First-principles data

DFT-HSE06 gives a S$_\text{Se}$ center in a sheet of germanium(II) selenide (GeSe) (1 in 18) a valence band maximum below the vacuum level of 4.9 eV.
DFT-r2SCAN predicts that a neutral Sn$_\text{Ge}$ center in Mg$_{2}$SnGeO$_{6}$ (R3, #146) (40-atom cell, from the pure elements) (remark: doubtful: it includes the strain energy of another functional's geometry) has an E$_{f}$ of 0.1 eV.
As measured, HfSi2 (Cmcm) has a volume of 16.23 Å³/atom (diffraction). DFT-PBE gives C49 hafnium disilicide (Cmcm, #63) a mean atomic volume of 16 Å3/atom.
DFT-PBEsol gives the (100) surface plane of Sr$_{4}$MgZnN$_{4}$ (strontium magnesium zinc nitride) (Cmmm, #65) (5.4 Å film) a calculated E$_{g}$^dir of 0.216 eV.
PBE0@PBE gives Zn$_{2}$SSe (R3m, #160) a calculated width of the largest electronic gap close to E$_{F}$ of 3.266 eV and a calculated E$_{LUMO}$ − E$_{HOMO}$ of 3.266 eV.
DFT-PBEsol gives a Pt$_\text{Ag}$ center in Y$_{2}$CoAgSb$_{2}$ (yttrium cobalt silver antimonide) (R3m, #160) (1 in 4) an a of 4.541 Å, a c of 22.33 Å, an average nearest-neighbor distance at the 8-coordinate dopant site of 2.822 Å and a relative change in volume per atom of -0.394 %.
r2SCAN+rVV10 gives a sheet of MoSeTe (Pnma, #62) (1 layer) (remark: doubtful) a density of states within about 0.2 eV of the Fermi energy of 0.157 states/eV per atom.
PET-OMat-S (machine-learned potential) gives an As$_\text{C}$ center (site 1 of 2) in Si$_{3}$C$_{2}$Ge (P2$_{1}$, #4) (1 in 8) a substitution energy E$_{sub}$ of 1.7 eV.
DFT-PBE predicts that a zinc-blende boron nitride(110) slab (9.0 Å film) has a specific surface energy of 2.8 J/m².
DFT-PBEsol gives the (001) surface plane of Ni$_{3}$Sb$_{4}$ (nickel antimonide) (C2/m, #12) (5.2 Å film) a density of states within about 0.2 eV of the Fermi energy of 0.446 states/eV per atom.
MS2 gives a Cd$_{2}$HgS$_{2}$Se(11-20) slab (P3m1, #156) (4.3 Å film) a valence band maximum below the vacuum level of 5.9 eV.
DFT-PBEsol predicts that InGa$_{4}$As$_{4}$Sb (R3m, #160) has a lowest zone-center optical phonon frequency (negative if imaginary) of 34.50 cm-1.
rSCAN gives a W$_\text{V}$ center (next to 6 N) in RuVCN (P3m1, #156) (1 in 8) (remark: doubtful: it includes the strain energy of another functional's geometry) a substitution energy E$_{sub}$ of 1.4 eV.
r2SCAN+SOC predicts that a Zn$_\text{Au}$ center (site 2 of 3) in Au-Cu-Sn compound Au$_{5}$CuSn$_{6}$ (P-3m1, #164) (20% Zn) has a density of states within about 0.4 eV of the Fermi energy of 0.345 states/eV per atom.
PET-OMat-S (machine-learned potential) gives a neutral Hf-on-Co antisite (6-fold site) in Hf4Co7Ge6 (Im-3m) (34-atom cell, from the pure elements) an E$_{f}$ of 1.3 eV.
DFT-PBE predicts that a Si$_\text{P}$ center in TaNbAsP (Imm2, #44) (20% Si) has a density of states within about 0.4 eV of the Fermi energy of 0.297 states/eV per atom.
DFT-PBE gives an α-quartz germanium(IV) oxide(0001) slab (5.8 Å film) a valence band maximum below the vacuum level of 8.2 eV.
DFT-PBE predicts that the (11-20) surface of LaYSb2 (R-3m) (4.5 Å film) has a valence band maximum below the vacuum level of 4.2 eV.
DFT-r2SCAN predicts that a neutral V$_\text{Si}$ center (site 7 of 7) in Ge$_{2}$Si$_{7}$C$_{3}$ (Cm, #8) (36-atom cell) has a displacement d$_{max}$ of the most displaced host atom of 0.355 Å.
DFT-PBE predicts that the (10-10) surface plane of WMoC$_{2}$ (tungsten molybdenum carbide) (P-3m1, #164) (10.1 Å film) has a work function Φ of 4.6 eV.
DFT-PBE gives the (001) surface plane of hafnium titanate (HfTiO$_{4}$) (P2$_{1}$, #4) (15.2 Å film) a valence band maximum below the vacuum level of 3.9 eV.
DFT-PBE predicts that a sheet of As has a conduction band minimum below the vacuum level of 3.8 eV.
Measurements on the (110) surface of Pt (Fm-3m) find a work function of 5.4 eV ((110) face). DFT-PBE gives a fcc platinum(110) slab (4.2 Å film) a work function Φ of 5.3 eV.
DFT-r2SCAN predicts that the (010) surface of TaVO5 (P21/m) (7.5 Å film) has a conduction band minimum below the vacuum level of 4.9 eV.